Computed values

crystal; symmetry; measured; method; remark; result
Tl2SeBr6; I4/m; -; HSEsol; -; "calculated minimum direct band gap 2.73 eV; calculated band gap including spin-orbit coupling 2.36 eV; crystallographic density Dx 5.93 g/cc; energy relative to competing phases 7 meV per atom"
Bi6WO12; R-3; -; HSE; -; calculated minimum direct band gap 3.67 eV
InAlO3; P6_3/mmc; -; HSE; -; "calculated minimum direct band gap 4.44 eV; calculated band gap including spin-orbit coupling 4.11 eV; crystallographic density Dx 5.83 g/cc; energy relative to competing phases 36 meV per atom"
BiInTe; Pnma; -; HSE; -; calculated minimum direct band gap 1.07 eV
Ag2NiF6; P21/c; -; HSE; -; calculated minimum direct band gap 1.50 eV
Dy2Te4O11; C2/c; -; HSE; 4f levels left out; "calculated minimum direct band gap 4.82 eV; calculated band gap including spin-orbit coupling 4.69 eV"
CuIn5S8; F-43m; CuIn5S8 (alloy, Fd-3m): smallest direct gap 1.62 eV (300 K, photoresponse edge of a surface barrier); HSE; -; calculated minimum direct band gap 1.16 eV
YSc3O6; P2_1/m; -; HSE; -; "calculated minimum direct band gap 4.26 eV; calculated band gap including spin-orbit coupling 4.26 eV"